When Al₂TeSe [R3m] is calculated with HSE06@PBE, the calculated smallest direct gap is 1.967 eV.
When a free-standing 2D crystal of SnS is calculated with GGA-PBEsol, the calculated smallest direct gap is 2.600 eV.
We ran revPBE+D3(BJ) on RbNaPb₂Br₆ [P4/mmm] and found that its calculated smallest direct gap is 1.345 eV.
When a free-standing 2D crystal of InS (uniaxially strained in-plane by +1.5%, normal to a shortest lattice vector, remaining dimensions unchanged) is calculated with r²SCAN, the calculated smallest direct gap is 2.028 eV.
We ran GW (G₀W₀@PBE) on TlBiS₂ [R3̄m] and found that its calculated smallest direct gap is 0.546 eV. When it is measured, the band gap is 0.4 eV.
We ran r2SCAN+D3(BJ) on CaFCl [P4/nmm] (biaxial ε∥ = +1.5%, (001) plane) and found that its calculated smallest direct gap is 6.294 eV.
When NaLi₂F₃ [P2/m] (biaxial ε∥ = +1%, (010) plane) is calculated with GGA-PBEsol, the calculated smallest direct gap is 7.365 eV.
When ZrSiO4 [Pmc21] is calculated with GGA-PBE, the calculated smallest direct gap is 4.788 eV.
When tetragonal BaTiO₃ (biaxial ε∥ = -3%, (100) plane) is calculated with GW (G₀W₀@LDA), the calculated smallest direct gap is 3.523 eV. In experiments on unstrained BaTiO3 (tetragonal, P4mm), the smallest direct gap is 3.05 eV (single crystal, 298 K, from k^2 extrapolation, optical absorption edge).
When Zn₂STe [P3m1] is calculated with HSE, the calculated smallest direct gap is 1.166 eV.
When NaLaZn₂Cd₂P₄ [Pm] (+3% strain along [010], no Poisson relaxation) is calculated with HSE06@PBE, the calculated smallest direct gap is 1.176 eV.
We ran HSE06@PBE on K₂HfF₆ [C2/c] (biaxial ε∥ = +1%, (001) plane) and found that its calculated smallest direct gap is 9.241 eV.
We ran HSE06@PBE on RbAlF₄ [Pmmn] and found that its calculated smallest direct gap is 9.605 eV.
When HfZrS₄ [P2/m] ([010]–[100] shear strain: +6.75%) is calculated with GW (G₀W₀@PBE), the calculated smallest direct gap is 1.714 eV.
We ran GW (G₀W₀@LDA) on 3C-SiC [F-43m] (-1.5% uniaxial strain along [001]) and found that its calculated smallest direct gap is 5.644 eV. Measurements on unstrained SiC (3C, F-43m) find a smallest direct gap of 5.8 eV (X5v-X1c critical point transition, assigned with band calculation, reflectivity).
When MgSiN₂ [Ima2] is calculated with MS2 (remark: doubtful: the gap is so narrow that the bands may be crossed or inverted), the calculated smallest direct gap is 0.070 eV. In experiments on MgSiN2 (Pna21), the smallest direct gap is 6.35 eV (film, optical transmittance).
When a free-standing 2D crystal of As is calculated with HSE, the calculated smallest direct gap is 0.679 eV.
When CaBa₃O₈ [R3̄] is calculated with DFT-LDA, the calculated smallest direct gap is 2.568 eV.
We ran r²SCAN on chalcopyrite CuInSe₂ [I4̄2d] (biaxial ε∥ = -0.75%, (001) plane) (remark: doubtful: the gap is so narrow that the bands may be crossed or inverted) and found that its calculated smallest direct gap is 0.034 eV. In the lab, unstrained CuInSe2 (chalcopyrite, I-42d) shows a band gap of 1.05 eV (direct).
When InGa3O6 [Cm] is calculated with PBEsol+D3(BJ), the calculated smallest direct gap is 1.773 eV. In the lab, In0.5Ga1.5O3 (alloy, monoclinic beta-Ga2O3 type (dominant), C2/m) shows a band gap of 4.55 eV (film).
We ran GGA-PBE on beta-Y2Si2O7 [C2/m] (+1.5% uniaxial strain along [010], other dimensions held) and found that its calculated smallest direct gap is 4.782 eV.
When paraelectric LiNbO₃ is calculated with DFT-LDA, the calculated smallest direct gap is 2.569 eV. Experiment gives LiNbO3 (R3c) a smallest direct gap of 3.8 eV (single crystal, optical absorption).
We ran TPSS on AlGaAsN [I2₁2₁2₁] and found that its calculated smallest direct gap is 1.444 eV.
We ran LAK on BaSrHfSnO6 [F-43m] and found that its calculated smallest direct gap is 4.978 eV.